Formula & Space group & Case & Method & Remark & Result & lab value \\
\hline
monoclinic Cu3AgIn intermetallic & Cm, #8 & at 20 GPa & DFT (r2SCAN) & without LO-TO splitting & highest phonon wavenumber at q = 0 (without LO–TO splitting) 253 cm⁻¹ & - \\
cubic magnesium bismuth nitride (Mg6Bi2N) & Fm-3m, #225 & - & DFT (r2SCAN) & without LO-TO splitting & highest phonon wavenumber at q = 0 (without LO–TO splitting) 404 cm⁻¹ & - \\
trigonal Sn2C9Si & P3m1, #156 & - & DFT (PBEsol) & - & density 5.422 g/cm^3; mean NN distance 1.680 Å; a-axis length 2.841 Å; lattice constant c 16.37 Å; ⟨d⟩ from the C site to its 4 NNs 1.817 Å & - \\
rhombohedral ZnPS3 & R-3, #148 & - & MACE-MPA-0+D3(BJ) (machine-learned potential) & - & volume per atom 19 Å3/atom & - \\
tetragonal Zn2OS & I-42d, #122 & - & DFT (r2SCAN) & - & volume per atom 15 Å3/atom & - \\
hexagonal rubidium cadmium phosphide (RbCdP) & P-6m2, #187 & - & hybrid DFT (HSE06) & - & calculated energy band gap 0.9 eV & - \\
rhombohedral ordered Rb0.5K0.5Ba0.5Sr0.5I3 & R3, #146 & - & PET-OMAD-S+D3(BJ) (machine-learned potential) & - & volume per atom 46 Å3/atom & - \\
NaLiS & F-43m & - & DFT (LDA) & - & volume per atom 18 Å3/atom & - \\
trigonal strontium lithium sulfide (SrLi2S2) & P-3m1, #164 & - & r²SCAN+rVV10 & - & conduction-band effective mass 0.65 m_0 & - \\
trigonal mercury(II) chloride (HgCl2) & P3m1, #156 & - & r²SCAN+rVV10 & - & lowest ω_opt(Γ) (< 0 if imaginary) 16.07 cm⁻¹ & - \\
monoclinic ordered Cs2Se0.5S2.5 & Cm, #8 & - & DFT (r2SCAN) & - & formation enthalpy -1.0 eV/atom & - \\
wurtzite-stannite Ag2ZnSiS4 & - & +1% biaxial strain in the (001) plane & r²SCAN+D4 & - & calculated direct gap Eg,dir 1.819 eV & unstrained Ag2ZnSiS4 (Pc): optical gap = 3.28 eV (at an unstated temperature, by diffuse reflectance spectroscopy) \\
hexagonal Rh6ZnGaSn4 intermetallic & P6/mmm, #191 & - & DFT (r2SCAN) & - & density of electronic states g(E) within roughly 0.4 eV on either side of the Fermi level 0.608 states/eV per atom; arithmetic mean of the Voigt and Reuss shear moduli 62.89 GPa; E_Hill 165.0 GPa; stiffness matrix element C11 213.2 GPa; stiffness matrix element C12 107.7 GPa; stiffness matrix element C13 99.95 GPa & - \\
monoclinic ordered In0.25Ga0.75P0.75As0.25 & Cm, #8 & - & hybrid DFT (HSE06) & - & calculated direct gap Eg,dir 1.797 eV & - \\
cubic AuIn2 intermetallic & Fm-3m, #225 & +0.75% uniaxial strain along [110] & DFT (PBEsol) & without LO-TO splitting & highest phonon wavenumber at q = 0 (without LO–TO splitting) 121 cm⁻¹ & - \\
Nb4W & I4/m & +1.5% biaxial strain in the (001) plane, other dimensions held & MACE-MPA-0 (machine-learned potential) & without LO-TO splitting & highest phonon wavenumber at q = 0 (without LO–TO splitting) 207 cm⁻¹ & - \\
cubic titanium gold nitride (Ti3AuN) & Pm-3m, #221 & +2% biaxial strain in the (001) plane & hybrid DFT (HSE06) & - & lowest ω_opt(Γ) (< 0 if imaginary) 129.2 cm⁻¹ & - \\
rhombohedral titanium gallium carbide (Ti2GaC) & R-3m, #166 & - & hybrid DFT (HSE06) & - & calculated energy band gap 0.0 eV & - \\
Ag2HgSiS2Se2 & Fmm2 & - & r²SCAN+SOC & - & volume per atom 24 Å3/atom & - \\
rhombohedral lithium silver chloride (Li3AgCl4) & R3m, #160 & - & DFT (PBEsol) & - & hole effective mass (harmonic mean over directions) 2.153 m_0; arithmetic mean of the Voigt and Reuss shear moduli 6.10 GPa; E_Hill 16.99 GPa; stiffness matrix element C11 33.61 GPa; stiffness matrix element C12 20.30 GPa & - \\
hexagonal hafnium copper germanide (HfCuGe) & P63/mmc, #194 & - & DFT (PBEsol) & - & ρλ figure of merit for c-axis transport 10.37 10⁻¹⁶ Ω m² & - \\
orthorhombic TiRh2Zn intermetallic & Pmmm, #47 & - & DFT (r2SCAN) & - & formation enthalpy -0.8 eV/atom & - \\
orthorhombic Zr3HfCN3 & Amm2, #38 & - & r²SCAN+SOC & - & calculated energy band gap 0.0 eV & - \\
trigonal Hf2ZrCN2 & P3m1, #156 & -1.5% uniaxial strain along [11-20] & SevenNet-l3i5 (machine-learned potential) & - & volume per atom 12 Å3/atom & - \\
monoclinic cadmium orthosilicate (Cd2SiO4) & C2/m, #12 & - & DFT (PBEsol) & - & lowest ω_opt(Γ) (< 0 if imaginary) 72.64 cm⁻¹ & - \\
W3MoSe8 & P-6m2 & - & rVV10 & - & calculated energy band gap 0.9 eV & - \\
orthorhombic ordered Ta1.5Nb2.5Pt & Amm2, #38 & - & r²SCAN+D3(BJ) & - & density of electronic states g(E) within roughly 0.4 eV on either side of the Fermi level 0.988 states/eV per atom; E_mix (ref. Ta4Pt and Nb4Pt, both Fmmm) 3.470 meV/atom & - \\
tetragonal RuRh4Al5 intermetallic & P4/m, #83 & - & MACE-MPA-0 (machine-learned potential) & - & stiffness matrix element C44 124.7 GPa; polycrystalline Poisson's ratio ν (Hill average) 0.253; polycrystalline longitudinal elastic wave velocity vl 6.799 km s⁻¹; transverse acoustic velocity vT in polycrystalline form 3.911 km s⁻¹; elastic-constant Debye temperature TD 543.0 K & - \\
CoNiB2 & Pmn21 & - & DFT (PBEsol) & - & resistivity ρ at 300 K 20 micro-ohm cm & - \\
orthorhombic barium magnesium oxide (BaMg2O3) & Immm, #71 & +0.8% biaxial strain in the (100) plane & DFT (r2SCAN) & - & first-shell Ba bond distance (max.) 2.904 Å; out-of-plane strain ε⊥ for the (100) orientation -0.772 % & - \\
tetragonal K2NaPO4 & I-4, #82 & on the lattice of K2NaSbO4 & hybrid DFT (HSE06) & - & calculated direct gap Eg,dir 5.044 eV & - \\
Ca3WO6 & P21/c & - & DFT (LDA) & - & calculated energy band gap 3.1 eV & band gap = 3.6 eV (powder, diffuse reflectance) \\